First-principles data

InTe, sheet, on the lattice of InSe
functional: GGA-PBE
calculated smallest valence-to-conduction band gap at the same k-point: 1.761 eV

ordered GeS0.5Se0.5 in P2_1/m
functional: HSE06@PBE
calculated smallest valence-to-conduction band gap at the same k-point: 1.683 eV
experimental value: GeS0.5Se0.5 (alloy, Pnma): smallest direct gap 1.38 eV (polarised absorption and photoreflectance)

In4GaAlAs6 in P3m1
functional: RPBE
remark: doubtful: the gap is so narrow that the bands may be crossed or inverted
calculated smallest valence-to-conduction band gap at the same k-point: 0.048 eV

InGa2P3 in P3m1, -1% uniaxial strain along [0001]
functional: GW (G0W0@PBE)
calculated smallest valence-to-conduction band gap at the same k-point: 1.803 eV

rhombohedral Bi2Se3 in R-3m, +1.6% biaxial strain in the (0001) plane, other dimensions held
functional: HSE06@PBE
calculated smallest valence-to-conduction band gap at the same k-point: 0.542 eV
experimental value: unstrained Bi2Se3 (rhombohedral alpha, R-3m): band gap 0.35 eV

Na4SiO4 in P-1
functional: GGA-PBEsol
calculated smallest valence-to-conduction band gap at the same k-point: 3.155 eV

β-cristobalite SiO2 in I-42d
functional: GW (G0W0@PBE)
calculated smallest valence-to-conduction band gap at the same k-point: 8.745 eV
experimental value: SiO2 (P42/mnm): optical gap 8.75 eV (single crystal, 290 K, optical absorption threshold)

InTaO4 in Cmmm
functional: GW (G0W0@PBE)
calculated smallest valence-to-conduction band gap at the same k-point: 3.777 eV

Ge2SiN4 in P21/m, +1.5% biaxial strain in the (001) plane, other dimensions held
functional: DFT-LDA
calculated smallest valence-to-conduction band gap at the same k-point: 3.240 eV

Zn6S5Se in P-4m2
functional: revTPSS
calculated smallest valence-to-conduction band gap at the same k-point: 2.113 eV

CsCl in Pm-3m
functional: GGA-PBEsol
calculated smallest valence-to-conduction band gap at the same k-point: 5.117 eV
experimental value: band gap 8.3 eV (CsCl type, mostly low-temperature values)

ZrPb3S8, sheet, on the lattice of ZrSn3S8
functional: HSE
calculated smallest valence-to-conduction band gap at the same k-point: 1.107 eV

CaCl2 in Fm-3m
functional: GGA-PBE
calculated smallest valence-to-conduction band gap at the same k-point: 4.885 eV
experimental value: CaCl2 (Pnnm): band gap 10.5 eV (single crystal, XPS and quantum yield)

OsRuAs4 in P2/m, +1.5% uniaxial strain along [001]
functional: GW (G0W0@PBE)
calculated smallest valence-to-conduction band gap at the same k-point: 1.163 eV

tetragonal Sr2MgWO6, +2% biaxial strain in the (001) plane, other dimensions held
functional: GGA-PBEsol
calculated smallest valence-to-conduction band gap at the same k-point: 2.961 eV
experimental value: unstrained Sr2MgWO6 (I4/m): optical gap 3.6 eV (onset of absorption, approximate)

Sn3Pb5Se7Te in Pm
functional: rev-vdW-DF2
calculated smallest valence-to-conduction band gap at the same k-point: 0.245 eV